First-principles data

We ran HISS on Re on Si's site in alpha-quartz SiO2 [P3221] (net spin 1 μB at charge +2 and 2 μB at charge +1) and found that its total mass-weighted distortion ΔQ (+2/+1) is 2.41 amu^½ Å and its maximum ionic displacement between the +2 and +1 charge states is 0.28 Å. We ran r2SCAN+rVV10 on the reaction O-H* + Ru(acac)2(CO)2 → O-Ru(acac)(CO)2* + Hacac (Ru(acac)2(CO)2 = bis(acetylacetonato)dicarbonylruthenium) on amorphous MoO3 with an OH density of 4.1 nm⁻², as a model of native Mo oxide (1.46 nm² periodic slab model) (remark: not checked against measurements; one patch of a glass that a learned potential made) and found that its reaction energy to the fully separated products, referenced to the separated reactants is -0.58 eV. When an In atom (neighbours O at 2.06, 2.12, 2.14, 2.14 and 2.17 Å; nearest metal Ga at 2.87 Å; 2.61 Å from the defect) at interstitial H (charge +1; as a hydroxyl; nearest metals Zn at 2.5 Å, In at 2.6 Å, In at 2.9 Å, In at 3.1 Å and Ga at 3.2 Å) in amorphous In-Ga-Zn oxide (In:Ga:Zn = 4:2:3) is calculated with r2SCAN meta-GGA (remark: such values missed their lab check, which had only other elements; a learned potential made the glass), the ¹¹⁵In quadrupolar coupling constant C_Q is 273 MHz and the ηQ is 0.54. When initially bare InP(110), after adsorbing 12.2 Cl per nm² (1.47 nm² cell) is calculated with r2SCAN+rVV10 (remark: a rebuilt layer, which a real surface needn't reach), the avg. Bader partial charge, added Cl on 2 In is -0.62 e and the average Cl–In distance for added Cl with 2 bonded In neighbours is 2.597 Å. When acetone adsorbed on bare NiSi(010), in the setting Pnma, whose b is the shortest axis (adsorbed as the whole molecule, 0.89 per square nanometre) is calculated with r2SCAN+rVV10 (remark: the thin slab distorts; the surface is metastable, as it has a lower form), the Q_Bader(adsorbate), net is -1.43 e and the Δφ upon adsorption is -0.28 eV. When a suspended 0.66 nm diameter [110]-oriented nanowire of CoAl [Pm-3m] (12 atoms/cell, cell formula Al6Co6) is calculated with RPBE on rescaled PBEsol geometries, the density of states at the Fermi level is 0.652 states/(eV atom). When a C atom (bonded to H, O and 2 C) of intact adsorbed iPrOH on O-precovered Ru(0001) (0.25 ML, hcp sites, 2×2) (coverage = 0.99/nm2) is calculated with PBEsol ΔSCF on r2SCAN+rVV10 geometries, the C 1s binding energy (referenced to the Fermi level, calibrated to one measured line) is 286.38 eV. We ran DFT (PBEsol) on wurtzite Al0.75Sc0.25N with Hf on 6.25% of the cation sites and compensating vacancies on 2.08% of the cation sites ((0001) film at 0% biaxial strain, one quasi-random Al32Sc12Hf3N48 cell, single domain) (remark: not checked against measurements) and found that its e33 is 2.93 C/m², its e31 is -0.71 C/m², its e15 is -0.22 C/m² and its effective thin-film piezoelectric coefficient e31,f is -2.64 C/m². We ran transition-state theory on optB88-vdW//r2SCAN+rVV10 on the reaction [C4H8O]H* + Ru(EtCp)2 → [C4H8O]Ru(EtCp)* + EtCpH (Ru(EtCp)2 = bis(ethylcyclopentadienyl)ruthenium) at a full inhibitor layer of butanal (bound by butanal + H* → C4H9O*; 3.0 per nm²), less one molecule per cell, on hydroxylated monoclinic ZrO2(-111) with 4.5 bridging OH nm⁻² (lateral cell area 1.33 nm², under 10 Pa of gas) (remark: not checked against measurements; an unconfirmed saddle; the separated products may be too high; with estimated vibrations) and found that its log10 of the net rate per site in s⁻¹ at 150 °C, for this reaction in the absence of competing ones is -18.0, its log10 of the net rate per site in s⁻¹ at 250 °C, for this reaction in the absence of competing ones is -14.3 and its log10 of the net rate per site in s⁻¹ at 350 °C, for this reaction in the absence of competing ones is -12.3. When the gas-phase dissociative electron attachment e⁻ + SbH2Br → SbH2 + Br⁻ is calculated with B2GP-PLYP-D3(BJ)//ωB97X-D3(BJ) (remark: not checked against measurements), the minimum energy thermochemically required for the reaction at 0 K is -0.57 eV. We ran r2SCAN+rVV10 on a C atom (bonded to 3 H and O; one of 5 alike) of gaseous pentamethoxotantalum (Ta(OMe)5) (isolated molecular species) and found that its C-H bond distance is 1.09 Å and its C-O bond distance is 1.41 Å. We ran r2SCAN+rVV10 on charge-compensated Al/Ti co-doped polar orthorhombic HfO2 (Pca2_1) with Al on 6.25% and Ti on 3.12% of cation sites and vacancies on 1.56% of O sites (stress-free, one Hf29Al2TiO63 SQS, homogeneous ferroelectric reversal along the tetragonal-mediated path) (remark: this method missed its lab check; the tetragonal structure is distorted; real films switch at far lower fields) and found that its ideal coercive field from the steepest point of the switching energy profile, forward is 11.9 MV/cm and its intrinsic coercive field from the maximum slope of the switching path, backward is 10.8 MV/cm. When SrNi2Ge [P63/mmc] is calculated with r2SCAN with spin–orbit coupling + Boltzmann transport (remark: the same calculation in r2SCAN missed its lab check), the ρph along the a axis at 295 K is 8.06 μΩ cm, the phonon-limited electrical resistivity along c at 295 K is 121 μΩ cm and the directionally averaged electron-phonon resistivity at 295 K is 11.7 μΩ cm. We ran PBE0-D3(BJ)//ωB97X-D3(BJ) on the reaction BCl2I(g) → BClI(g) + Cl(g) (remark: not checked against measurements) and found that its 0 K bond dissociation energy is 4.95 eV. We ran r2SCAN+rVV10 on P42/nmc tetragonal Hf0.5Zr0.5O2 containing 6.25% indium and 6.25% tantalum on the metal sites (zero external stress, random alloy modelled by one Hf14Zr14In2Ta2O64 SQS) and found that its volume per cation is 33.42 Å3. When an O atom (neighbours In at 2.08 Å (which has 5 O), In at 2.10 Å (4 O), In at 2.17 Å (6 O); 2.85 Å from the defect) at an O vacancy (charge 0; the missing O was bonded to 1 In, 1 Ga and 2 Zn; nearest metals Ga at 1.7 Å, Zn at 1.7 Å, In at 2.6 Å, Zn at 2.8 Å and Ga at 3.7 Å) in amorphous InGaZnO4 (cooled at 3 K/ps) is calculated with r2SCAN meta-GGA (remark: not checked against measurements; a learned potential made the glass; with the core hole its sign may differ), the initial-state O 1s binding energy relative to the average for oxygen in the defect-free film is -0.17 eV and the ΔEB(O 1s, initial state) with respect to the same site in the defect-free cell is -1.02 eV. When a lanthanum dopant on a zirconium site (LaZr) in ordered Hf0.5Zr0.5O2 [P21] (alloy with an ordered atomic arrangement) is calculated with r2SCAN meta-GGA, the QTAIM charge of the La atom with the defect in the +1 charge state is 2.13 e and the QTAIM charge of the La atom with the defect in the -1 charge state is 2.14 e. We ran r2SCAN+rVV10 on the reaction Si-C + HCl → Si-Cl + H-C of one molecule with one Si-C bond in amorphous hydrogenated silicon carbonitride (a-SiCN:H) containing 39 at.% hydrogen (Si36N22C28H54 model) (one typical bond, r = 1.87 Å, θ(Si–C–X) = 105°/113°/117°, nearest neighbors of attacked Si: 1 N and 3 C, of leaving C: 2 H and 2 Si) (remark: the glass is a bond-switching model; the highest of 2 saddles) and found that its calculated Γ-point band gap of the cell at the transition state is 2.79 eV. When the reaction C5HF6O2* + H2O → Hhfac + OH* at a full inhibitor layer of hexafluoroacetylacetone (enol) (bound by Hhfac → C5HO2F6* + ½ H2; 2.7 per nm²) on pristine Cu(111) (1.48 nm² periodic slab model) is calculated with r2SCAN+rVV10 (remark: this method missed its lab check on layers' densities and losses), the apparent barrier (transition state vs. separated reactants) is 0.13 eV, the reaction energy from the separated reactants to the adsorbed products is 0.04 eV, the reaction energy to the fully separated products, referenced to the separated reactants is 0.79 eV and the product desorption energy is 0.74 eV. When the reaction Cl* + H* → HCl(g) (recombinative desorption) at the two atoms of one dimer (Ge-Cl and Ge-H) on otherwise H-covered Si0.75Ge0.25(001)-2×1, strained to the lattice of Si (−1.0%) (2.36 nm² cell) is calculated with r2SCAN+rVV10 (remark: one random arrangement of the alloy), the transition-state interatomic distance of the Cl–H bond made in the reaction is 1.38 Å, the transition-state interatomic distance of the Ge–H bond broken in the reaction is 2.20 Å, the transition-state interatomic distance of the Ge–Cl bond broken in the reaction is 2.69 Å and the lower bound on the TS imaginary frequency is 76 cm⁻¹. We ran r2SCAN meta-GGA on an O atom (bonded to 3 In and 2 Zn; to 2 In and 2 Zn without the defect; 3.70 Å from the defect) at an O vacancy holding one H (charge -1; as H on metal; the missing O was bonded to 1 In and 3 Zn; nearest metals In at 1.9 Å, Zn at 1.9 Å, Zn at 2.3 Å, Zn at 2.4 Å and Zn at 3.6 Å) in amorphous In-Zn oxide (In:Zn = 1:2) (remark: not checked against measurements; a learned potential made the glass; it may ionize in a larger cell; metals trap two of the electrons, and in HSE06 such forms are almost never as stable as charge +1; without the cell's charged background, about 0.2 eV higher per unit of positive charge; with the core hole its sign may differ) and found that its initial-state O 1s binding energy relative to the average for oxygen in the defect-free film is -0.06 eV and its ΔEB(O 1s, initial state) with respect to the same site in the defect-free cell is -0.03 eV. We ran ωB97M(2)//PBE0-D3(BJ) on the gas-phase reaction SiI3OC(CH3)(CHC(CH3)(O)) → CH3C(O)CHCCH2 + SiI3OH (remark: the same calculation in ωB97M-V missed its lab check on main-group barriers) and found that its ΔH‡_298 (single step) is 307.7 kJ mol⁻¹. When gaseous AlH2(NHMe) (name: dihydrido(methylamido)aluminium) is calculated with r2SCAN-D4//ωB97X-D3(BJ) (remark: not checked against measurements), the ionization energy (adiabatic) is 8.51 eV. We ran DFT (PBEsol) on Y2Ni3Si5 [Ibam] (structure optimized with r2SCAN, axes chosen so that b > a > c) and found that its average Fermi velocity is 5.21 ×10⁵ m/s. When a substitutional aluminum impurity (AlFe) in α-Fe is calculated with DFT (PBEsol), the local moment of the impurity atom is 0.0 Bohr magnetons and the defect-induced magnetic moment change ΔM is -3.5 Bohr magnetons. When AlH2Cl(ads) → AlH2(ads) + Cl(ads) on Al-terminated RuAl(100) is calculated with harmonic transition-state theory on r2SCAN+rVV10//rev-vdW-DF2 (remark: the same calculation in rev-vdW-DF2 missed its lab check on barriers), the log10(kf/s⁻¹) at 200 °C is 4.2, the log10(kf/s⁻¹) at 300 °C is 5.7, the log10(kf/s⁻¹) at 400 °C is 6.7, the log₁₀(k_−1/s⁻¹), reverse step, per site with θ = 1 for each reacting adsorbate, T = 300 °C is 9.4 and the log10 of the reactive sticking coefficient at 300 °C is 0.0. When a carbon interstitial defect (C_{i}) in Si (charge 0, C2v symmetry, local vibrational mode: the highest of 2) is calculated with RPBE at r2SCAN's lattice, the vibrational wavenumber in the harmonic approximation using a cell with 64 sites and a single k point is 949 cm⁻¹. When polar orthorhombic (Pca21) Hf0.5Zr0.5O2 with La on 6.25% of the cation sites and F on 3.12% of the anion sites (stress-free, one Hf15Zr15La2O62F2 SQS, homogeneous ferroelectric reversal along the tetragonal-mediated path) is calculated with DFT (PBEsol) (remark: the same calculation in r2SCAN+rVV10 missed its lab check; real films switch at far lower fields), the ideal coercive field from the steepest point of the switching energy profile, forward is 11.2 MV/cm and the intrinsic coercive field from the maximum slope of the switching path, backward is 9.9 MV/cm. When an iron dopant on a magnesium site (FeMg) in MgO (defect conc. 1E20/cm3, q = +1, 5 unpaired e⁻, excl. free-carrier scattering) is calculated with r2SCAN + T-matrix and Boltzmann transport (remark: this method missed its lab check on dopants that give free carriers; the defect's scattering is probably a little low; leaves out scattering by the defect's spin or reorientation), the lattice thermal conductivity κL at 200 K is 69.2 W/(m K), the lattice thermal conductivity κL at 400 K is 34.0 W/(m K) and the lattice thermal conductivity κL at 600 K is 22.0 W/(m K). We ran r2SCAN meta-GGA on Li4La3Ge4 [Immm] (c > b > a) and found that its cell parameter a is 4.520 Å, its lattice parameter b is 6.976 Å and its cell parameter along the c axis is 15.024 Å. In the lab, it shows a = 4.512, b = 6.933, c = 15 Å (single crystal, 200 K, single-crystal X-ray diffraction, on the paper's own axes). When an O atom (bonded to 2 In and 1 Zn; 3.33 Å from the defect) at interstitial H (charge +1; as a hydroxyl; nearest metals In at 2.4 Å, In at 2.5 Å, Ga at 2.6 Å, In at 2.8 Å and In at 3.0 Å) in a-In–Ga–Zn–O with cation ratio In:Ga:Zn = 2:1:1 is calculated with LAK on r2SCAN geometries (remark: such values missed their lab check; a learned potential made the glass), the C_Q(¹⁷O) is 4.19 MHz. We ran rev-vdW-DF2 on the BBB/Mo(321) adsorption system and found that its adsorbate net charge from Bader charge analysis is -1.62 e, its adsorbate-induced work function change, one adsorbate per 1.11 nm² is 0.21 eV and its highest-frequency harmonic mode of the adsorbate is 1017 cm⁻¹.